First-principles data

LDA run on Sr4V2O21Se6 (space group Fdd2) finished: a-axis lattice constant = 11.917 Å, b lattice parameter = 24.554 Å, unit-cell edge length c = 12.401 Å; vs expt.: a = 12.158, b = 25.161 Å (single crystal, 296 K, single-crystal X-ray diffraction, on the paper's own axes)
rev-vdW-DF2 run on Na6Si3OS8 (space group P21/c) finished: a-axis lattice constant = 6.786 Å, b lattice parameter = 14.337 Å, unit-cell edge length c = 17.432 Å, unit-cell angle β = 112.41 deg
PBE run on MnV2O4 (space group Fd-3m) finished: a-axis lattice constant = 8.479 Å; vs expt.: a = 8.52 Å (diffraction)
revTPSS run on CeRu2Si2 (space group I4/mmm) finished: a-axis lattice constant = 4.160 Å, unit-cell edge length c = 9.605 Å; vs expt.: a = 4.185, c = 9.794 Å (diffraction)
revPBE+D3 run on antifluorite lithium telluride (space group Fm-3m) finished: a-axis lattice constant = 6.274 Å; vs expt.: a = 6.51 Å (cF12)
PBE+D3 run on InLa4SbS9 (space group P41212) finished: a-axis lattice constant = 10.191 Å, unit-cell edge length c = 28.165 Å; vs expt.: a = 10.273, c = 28.312 Å (293 K, diffraction)
optB86b-vdW run on terbium indate (TbInO3) (space group P63cm) finished: a-axis lattice constant = 6.325 Å, unit-cell edge length c = 12.316 Å; vs expt.: a = 6.319, c = 12.295 Å (hexagonal YMnO3 type)
MS2 run on rock-salt strontium selenide finished: a-axis lattice constant = 6.256 Å; vs expt.: a = 6.23 Å (diffraction)
r2SCAN run on Sc2ZnS4 (space group Fd-3m) finished: a-axis lattice constant = 10.490 Å; vs expt.: a = 10.483 Å (spinel)
rVV10 run on AlNb2C MAX phase (space group P63/mmc) finished: a-axis lattice constant = 3.132 Å, unit-cell edge length c = 13.992 Å; vs expt.: a = 3.107, c = 13.888 Å (X-ray diffraction)
LDA run on SnBa2CsS4Cl (space group P21/c) finished: a-axis lattice constant = 9.818 Å, b lattice parameter = 8.661 Å, unit-cell edge length c = 12.196 Å, unit-cell angle β = 90.75 deg
vdW-DF-cx run on α-germanium selenide finished: a-axis lattice constant = 10.783 Å, b lattice parameter = 3.866 Å, unit-cell edge length c = 4.307 Å; vs expt.: a = 10.833, b = 3.836, c = 4.395 Å (orthorhombic alpha-GeSe, single crystal, 250.7 K, Pnma setting, single-crystal XRD, on the paper's own axes)
BEEF-vdW run on C15 Al2Ca (space group Fd-3m) finished: a-axis lattice constant = 7.985 Å; vs expt.: a = 8.02 Å (C15 Laves)
AM05 run on Ti3AlC2 (space group P63/mmc) finished: a-axis lattice constant = 3.046 Å, unit-cell edge length c = 18.514 Å; vs expt.: a = 3.072 Å (hexagonal MAX phase (312), synchrotron powder XRD)
revPBE run on C14 Laves phase Fe2Ta finished: a-axis lattice constant = 4.812 Å, unit-cell edge length c = 7.931 Å; vs expt.: a = 4.81, c = 7.85 Å (hexagonal)
r2SCAN0 run on GdCOB (Ca4GdO(BO3)3) (space group Cm) finished: a-axis lattice constant = 8.050 Å, b lattice parameter = 15.941 Å, unit-cell edge length c = 3.545 Å, unit-cell angle β = 101.35 deg; vs expt.: a = 8.105, b = 16.032, c = 3.56 Å (295 K, powder XRD, on the paper's own axes)
revPBE+D3 run on C14 Cr2Ti (space group P63/mmc) finished: a-axis lattice constant = 4.806 Å, unit-cell edge length c = 7.698 Å; vs expt.: a = 4.942, c = 7.992 Å (powder XRD)
PBE run on neodymium ditelluride (NdTe2) (space group P4/nmm) finished: a-axis lattice constant = 4.519 Å, unit-cell edge length c = 9.153 Å; vs expt.: a = 4.377, c = 9.06 Å (Cu2Sb type)
r2SCAN+D3 run on Cs2TlAgBr6 (space group Fm-3m) finished: a-axis lattice constant = 11.081 Å; vs expt.: a = 11.08 Å
MS2 run on copper aluminum ditelluride (CuAlTe2) (space group I-42d) finished: a-axis lattice constant = 5.993 Å, unit-cell edge length c = 11.939 Å; vs expt.: a = 5.96 Å (chalcopyrite, 300 K)
RPBE run on Sn2Ir (space group Fm-3m) finished: a-axis lattice constant = 6.478 Å; vs expt.: a = 6.34 Å (cF12)
vdW-DF2 run on bismuthinite (bismuth sulfide) finished: a-axis lattice constant = 12.056 Å, b lattice parameter = 4.149 Å, unit-cell edge length c = 11.577 Å; vs expt.: a = 11.354, b = 3.991, c = 11.188 Å (diffraction, on the paper's own axes)
r2SCAN+D3 run on FeV2O4 (space group Fd-3m) (remark: D3 may have made this false) finished: a-axis lattice constant = 8.349 Å; vs expt.: a = 8.47 Å (spinel)
PBE0 run on C15 V2Zr (space group Fd-3m) finished: a-axis lattice constant = 7.535 Å; vs expt.: a = 7.45 Å (C15)